| crystal | symmetry | case | theory | remark | result | lab value |
|---|---|---|---|---|---|---|
| spinel ZnGa2O4 | Fd-3m, cubic | - | r2SCAN meta-GGA | - | volume 10.3 Å³ per atom | - |
| MgAl3Si6 | Pmma | (001) surface | r2SCAN meta-GGA | - | work function 4.08 eV | - |
| BaHfTe3 | Pnma, orthorhombic | temperature: 300 | Boltzmann equation in r²SCAN+rVV10 | - | mean lattice thermal conductivity at 300 K by the Boltzmann equation in r2SCAN 1.16 W/(m K); lattice thermal conductivity in its worst direction at 300 K by the Boltzmann equation in r2SCAN 0.92 W/(m K); ratio of the best direction's lattice thermal conductivity to the worst's at 300 K by the Boltzmann equation in r2SCAN 1.45; mean width of the phonons, as a share of their frequency, at 300 K by the Boltzmann equation in r2SCAN 3.12 %; share of the lattice thermal conductivity that is tunnelling between modes at 300 K by the Boltzmann equation in r2SCAN 19.52 % | - |
| KAcTe2 | R-3m, rhombohedral | - | r²SCAN+rVV10 | - | formation energy -1.76 eV per atom | - |
| X2-Y2SiO5 | - | - | HSE06 hybrid DFT | - | calculated least direct gap 6.51 eV; calculated band gap with spin-orbit coupling 6.51 eV | optical gap 6.69 eV (8 K) |
| AlN | F-43m | temperature: 300, grain: 20 | r²SCAN+rVV10 | - | lattice thermal conductivity along c at 300 K by the Boltzmann equation in r2SCAN 321.52 W/(m K) | AlN (P63mc): thermal conductivity 316 W/(m K) (single crystal, 295 K) |
| zircon-type LuVO4 | I41/amd | temperature: 300 | HSE06 hybrid DFT | - | lattice thermal conductivity along c at 300 K by the Boltzmann equation in HSE06 7.26 W/(m K) | thermal conductivity 9.77 W/(m K) (zircon type, along c) |
| Cs2Au6Br(0001) surface | P-3, trigonal | another cut | r²SCAN+rVV10 | - | work function 4.72 eV | - |
| CoSbTe(010) surface | Pca2_1, orthorhombic | no spin | r2SCAN meta-GGA | - | ionization potential 4.97 eV | - |
| Y3Au3Sb4 | I-43d | - | r2SCAN meta-GGA | - | density 9.18 g/cm³; energy above competing phases -43 meV/atom; cohesive energy 4.20 eV/atom | density 9.35 g/cm³ (directly measured density) |
| MgGa2Ge2As2 | R-3m | - | r²SCAN+rVV10 | - | net magnetic moment 0.00 μB per atom | - |
| CoGa2 | Fm-3m | - | r2SCAN meta-GGA | the magnetic order is undecided | net magnetic moment 0.00 μB per atom | - |
| wurtzite GeC | P6_3mc, hexagonal | - | r2SCAN meta-GGA | - | shear modulus 164 GPa; Young's modulus 382 GPa | - |
| MnFeNS | Pna2_1, orthorhombic | - | r2SCAN meta-GGA | - | volume 14.9 Å³ per atom | - |
| YTiGe | I4/mmm, tetragonal | gap: HSE06, wavelength: 365, period: 100, width: 30, height: 150 | Meep, on r²SCAN | - | wire-grid extinction ratio at 365 nm 22.8 dB; wire-grid transmittance at 365 nm 66 % | - |
| WO2 | R3m, rhombohedral | temperature: 300 | r²SCAN+rVV10 | - | lattice thermal conductivity along c at 300 K by the Boltzmann equation in r2SCAN 4.27 W/(m K) | - |
| zinc-blende GaAs | F-43m, cubic | temperature: 300 | Boltzmann equation in PBEsol | - | mean lattice thermal conductivity at 300 K by the Boltzmann equation in PBEsol 38.06 W/(m K); lattice thermal conductivity in its worst direction at 300 K by the Boltzmann equation in PBEsol 38.06 W/(m K); ratio of the best direction's lattice thermal conductivity to the worst's at 300 K by the Boltzmann equation in PBEsol 1.00; mean width of the phonons, as a share of their frequency, at 300 K by the Boltzmann equation in PBEsol 0.67 %; share of the lattice thermal conductivity that is tunnelling between modes at 300 K by the Boltzmann equation in PBEsol 0.38 % | thermal conductivity 46 W/(m K) (high resistivity) |
| Hf3ON3Cl | R-3m | - | r2SCAN meta-GGA | - | volume 13.9 Å³ per atom | - |
| PbBiMnO4 | P2_1/c, monoclinic | temperature: 300 | Boltzmann equation in PET-OMat, on a structure that the potential relaxed and DFT didn't | - | share of the lattice thermal conductivity that is tunnelling between modes at 300 K by the Boltzmann equation in a learned potential 29.04 %; share of the heat-carrying phonons' scattering that is by four-phonon collisions at 300 K by the Boltzmann equation in a learned potential 10.3 %; free path beyond which half of the heat is carried at 300 K by the Boltzmann equation in a learned potential 9.3 nm; lattice thermal conductivity along a at 300 K by the Boltzmann equation in a learned potential 0.76 W/(m K); lattice thermal conductivity along b at 300 K by the Boltzmann equation in a learned potential 0.89 W/(m K); lattice thermal conductivity along c at 300 K by the Boltzmann equation in a learned potential 1.36 W/(m K) | - |
| MgSnVO3F3 | P2_1, monoclinic | - | r2SCAN meta-GGA | - | volume 11.4 Å³ per atom | - |
| FeF4 | Fdd2, orthorhombic | - | r²SCAN+U | - | density 3.64 g/cm³; energy above competing phases 38 meV/atom | - |
| ThNi2Sn2 | P4/nmm, tetragonal | - | r²SCAN+rVV10 | - | formation energy -0.56 eV per atom | - |
| Be2Nb2O7 | C2/c | - | HSE06 hybrid DFT | - | net magnetic moment 0.00 μB per atom | - |
| SrSn3 | R-3m, rhombohedral | element: Sn | r2SCAN meta-GGA | - | mean screening shift of Sn 3d5/2 0.19 eV | - |